When Al₁₅Er₄Y (R3̄m, No. 166) is calculated with r2SCAN meta-GGA (remark: without LO-TO splitting), the highest Γ-point phonon frequency is 311 cm^-1.

Experimentally, GaTe (C2/m) has a highest zone-centre phonon of 284 cm⁻¹ (Raman scattering). We ran r2SCAN meta-GGA on rock-salt gallium(II) telluride (remark: without LO-TO splitting) and found that its highest Γ-point phonon frequency is 73 cm^-1.

We ran r2SCAN meta-GGA on AcGaIrO₆ (P312, No. 149) (remark: has imaginary modes; without LO-TO splitting) and found that its highest Γ-point phonon frequency is 736 cm^-1.

We ran r²SCAN+U on O₈V₃Zn₂ (P1, No. 1) (remark: without LO-TO splitting) and found that its highest Γ-point phonon frequency is 768 cm^-1.